DFT results

| Compound | Symmetry | Case | Method | Remark | Result | measured |
|---|---|---|---|---|---|---|
| Pd2LaGe2 | I4/mmm | pressure: 4 GPa | PET-MAD-S 1.6 (machine-learned potential) | without LO-TO splitting | highest phonon wavenumber at q = 0 (without LO–TO splitting) 231 1/cm | - |
| Zr2LaCsO6 | Amm2 | - | r2SCAN | - | volume 14.7 Å^3/atom | - |
| AlGa | P4/mmm | - | LDA | - | minimum optical phonon frequency ω_min at the Γ point (imaginary modes negative) 108.6 1/cm | - |
| SrSnS3 | Pnma | +1.5% uniaxial strain along [100] | PBEsol | - | calculated electronic band gap 0.74 eV | - |
| TaBiO4 | Cmmm | starting from the P2/m structure | MACE-MPA-0 (machine-learned potential) | - | volume 14.6 Å^3/atom | TaBiO4 (Pnna): volume 13.72 Å³/atom (diffraction) |
| Hf2MoTi2N5 | Imm2 | - | PBE | - | DOS within ~0.2 eV of E_F 0.498 states/eV per atom | - |
| LiBr | Fm-3m | lattice fixed to that of LiCl | r2SCAN | - | harmonic mean of the directional hole effective masses 0.844 m0 | - |
| Mn2Ti | P6_3/mmc | biaxial ε_∥ = +1%, (0001) plane | PET-OMat-S (machine-learned potential) | - | strain energy E_s 2.201 meV/atom; mean in-plane normal stress in the tension-positive convention 2.747 GPa | - |
| GeO2 | Pa-3 | at 12 GPa | PBE0@PBE | - | calculated smallest valence-to-conduction band gap at the same k-point 4.124 eV | GeO2 (rutile, P42/mnm) at ambient pressure: band gap 4.68 eV (10 K, optical absorption) |
| Ti2Ni2GeSi3 | Pm | - | PBEsol | - | DOS within ~0.2 eV of E_F 0.627 states/eV per atom | - |
| thortveitite-type In2Si2O7 | - | - | PBEsol | - | mean In-site bond distance (CN = 5) 2.161 Å | - |
| Ti2Pt3Se10 | P-3m1 | - | PBE+D3(BJ) | - | volume 20.6 Å^3/atom | - |
| ordered W0.5Mo0.5Se2 | P-6m2 | biaxial ε_∥ = -0.75%, (0001) plane | PBE+D3(BJ) | without LO-TO splitting | highest phonon wavenumber at q = 0 (without LO–TO splitting) 350 1/cm | - |
| TiSiO4 | P2 | uniaxially strained by -3.6% along [010] | r2SCAN | - | longest O–X distance (X = first-shell neighbor) 1.816 Å; average lateral strain 0.088 % | - |
| ordered In0.25Ga0.75Sb | P-43m | biaxial ε_∥ = -1.5%, (111) plane | B3LYP | doubtful: the run may have ended in a false, metastable or unconverged electronic or spin state | calculated smallest valence-to-conduction band gap at the same k-point 0.617 eV | unstrained In0.25Ga0.75Sb (alloy, F-43m): band gap 0.5 eV (polycrystal, 300 K, electrical and optical) |
| ZrSe2 | P-3m1 | - | vdW-DF2 | without LO-TO splitting | highest phonon wavenumber at q = 0 (without LO–TO splitting) 217 1/cm | - |
| ordered BiGa0.5In0.5O3 | P-6m2 | - | PBEsol | - | average electron effective mass 0.38 m0 | - |
| BiAlSr2O6 | P4/mmm | lattice fixed to that of Sr2AlTaO6 | WC | - | calculated electronic band gap 0.00 eV | - |
| SrHg4S5 | R-3m | - | PBEsol | - | volume 21.6 Å^3/atom | - |
| ordered CdS0.8Se0.2 | Imm2 | uniaxially strained by +2.4% along [001] | PBEsol | - | lattice constant a 4.118 Å; b lattice parameter 20.60 Å; unit-cell parameter c 6.020 Å; D_calc 5.002 g/cm3; ⟨d_NN⟩ 2.538 Å; distance from selenium to the closest atom in its first coordination shell 2.623 Å | - |
| Cu3Au-type ZnPt3 | - | lattice fixed to that of Pt3Ag | rVV10 | - | DOS within ~0.2 eV of E_F 1.082 states/eV per atom | - |
| t-SnBaF4 | - | uniaxially strained by +1% along [110] | HSE06@PBE | - | calculated smallest valence-to-conduction band gap at the same k-point 4.372 eV | - |
| AuIn3 | P63/mmc | - | PBEsol | - | DOS within ~0.2 eV of E_F 0.386 states/eV per atom; total-energy difference E − E_C2/m 58.87 meV/atom | - |
| B2 CsBr | - | pressure: 1 GPa | PET-OMAD-S (machine-learned potential) | - | volume 36.0 Å^3/atom | - |